- InPdPtY in F-43m: PET-MAD-S 1.6 (machine-learned potential) average volume per atom 19.3 Å³ per atom
- Hg2SiS4 in I-4: MVS calculated largest gap near EF 2.201 eV, calculated gap between the highest occupied and lowest unoccupied levels 2.201 eV
- Bi2AuRb2Cs3 in R-3m: DFT (PBEsol) calculated E_gap 0.48 eV
- fergusonite yttrium orthoniobate, Bi dopant on an Y site, 1 out of 4: r2SCAN0 calculated largest gap near EF 5.420 eV, calculated gap between the highest occupied and lowest unoccupied levels 5.420 eV; vs observed: YNbO4 (C2/c): optical gap 4.4 eV (at an unstated temperature, from Tauc plots of transmittance, on a single crystal)
- beta-TaNO in P21/c, Se substituting for Ta, 1 in 8: HSE06 hybrid DFT calculated largest gap near EF 1.377 eV, calculated gap between the highest occupied and lowest unoccupied levels 1.199 eV, net spin magnetic moment per cell 1 μ_B, largest single-site spin moment (m_max) 0.554 μ_B; vs observed: undoped TaNO (P21/c): band gap 2.5 eV
- zinc blende indium monophosphide, Pd dopant on an In site, 1 out of 16: DFT-LDA (remark: doubtful: the moment doesn't fit the electron count, so bands are partly filled on this k-mesh) net spin magnetic moment per cell 1.338 μ_B, largest single-site spin moment (m_max) 0.331 μ_B
- GaAl2ScO6 in R3: r2SCAN meta-GGA a-axis length 4.983 angstrom, unit-cell parameter c 13.36 angstrom
- LiNaO2 in Cm: SevenNet-0+D3(BJ) (machine-learned potential) (remark: doubtful: the cell and its end members may not have kept one structure) LiO–NaO mixing energy (C2/m endmembers as reference) 5.214 meV per atom
- K2YO6I in Fm-3m, (110) surface, 8.7 Å film: r2SCAN+D3(BJ) E_vac − E_VBM 5.66 eV
- IrV3Ti2 in R-3m: HSE06 hybrid DFT electronic density of states near the Fermi level (within about 0.4 eV) 0.365 states/eV per atom
- In3PtIr2Mg3 in P-62m, neutral interstitial N, supercell size: 27 atoms, reference: pure elements: OFR2 (remark: doubtful: it includes the strain energy of another functional's geometry) formation energy E_f 0.80 eV
- (100)-oriented ZnCd4S4Te surface in I-4m2, t_film = 6.2 Å: HSE06 hybrid DFT average nearest-neighbor distance ⟨dNN⟩ 2.478 angstrom, minimum interatomic distance 2.321 angstrom
- (110)-oriented FeMo2Ta3 surface in P4/mmm, t_film = 8.9 Å: r2SCAN meta-GGA electronic density of states near the Fermi level (within about 0.2 eV) 0.759 states/eV per atom, degree of spin polarisation around EF 2.82 %, largest single-site spin moment (m_max) 2.343 μ_B
- Y4O in Pm-3m, neutral O-site vacancy, simulation box of 35 atoms: TM electronic density of states near the Fermi level (within about 0.4 eV) 1.209 states/eV per atom
- NiTi5Zr2Si8 in Pm, neutral Si-site vacancy (site 1 of 8), simulation box of 32 atoms: DFT (PBEsol) electronic density of states near the Fermi level (within about 0.4 eV) 0.589 states/eV per atom
- Bi8Te9S3 in Pm: HSE06+D3 calculated E_gap 1.18 eV
- Pt3SrBa3 in R-3, neutral Ba-site vacancy, supercell size: 28 atoms, reference: pure elements: r2SCAN meta-GGA formation energy E_f 2.30 eV
- Co5FeGe3 in P6_3/mcm, neutral Ge-on-Co antisite (14-fold site), simulation box of 36 atoms: r2SCAN meta-GGA average outward displacement of the defect's nearest neighbors -0.008 angstrom, maximum change in position of a host atom 0.386 angstrom
- Na2KPO3S in Cm, neutral O-site vacancy (site 2 of 2), simulation box of 32 atoms: DD-r2SCANH calculated largest gap near EF 6.010 eV, calculated gap between the highest occupied and lowest unoccupied levels 6.010 eV
- Zn3CdS2Te2 in Pm, neutral S-site vacancy (next to 2 Cd and 2 Zn), supercell size: 32 atoms, reference: pure elements: r2SCAN+SOC formation energy E_f 3.06 eV
- (10-10)-oriented PtLa2As2 surface in P6_3/mmc, t_film = 15.0 Å: r2SCAN+D3(BJ)-ATM+SOC work function φ 3.08 eV
- Al3GaN3As in P3m1: DFT (PBEsol) average volume per atom 13.1 Å³ per atom
- BaAg2SiSe2Te2 in C2, (100) surface, 3.7 Å film: TASK CBM depth below vacuum 2.42 eV
- VSe in Cmcm, W substituting for V, 1 in 16: DFT (PBEsol) net spin magnetic moment per cell 1.001 μ_B, largest single-site spin moment (m_max) 2.077 μ_B
- tantalum(IV) selenide (TaSe2) in P-6m2, C dopant on a Se site (site 1 of 4), 1 out of 32: HSE06+D3(BJ) (remark: doubtful: the cells may differ in a second way, such as a distortion that only some of them made, so their differences needn't come from the stated change) electronic density of states near the Fermi level (within about 0.4 eV) 0.414 states/eV per atom
- Ga2In2La3 in C2/m: r2SCAN+SOC average volume per atom 28.9 Å³ per atom
- Sr2SeH2 in C2/m: HSE06 hybrid DFT (remark: doubtful) hole eff. mass (directional harmonic avg.) 0.871 mₑ
- MgGaAlSe2S2 in C2: r2SCAN meta-GGA average electron effective mass 0.28 mₑ
- Ag5Zn2Ga4 in C2/m, (100) surface, 9.2 Å film: HSE06 hybrid DFT work function φ 4.47 eV
- (010)-oriented HgCdMgTe3 surface in Cm, t_film = 6.9 Å: SCAN+rVV10 CBM depth below vacuum 3.76 eV
- YAl6 in P4/nbm, La substituting for Y, 1 in 4: HSE06 hybrid DFT substitution energy -0.23 eV
- ZnIr2Mg3Si2 in Cm: optPBE-vdW electronic density of states near the Fermi level (within about 0.4 eV) 0.231 states/eV per atom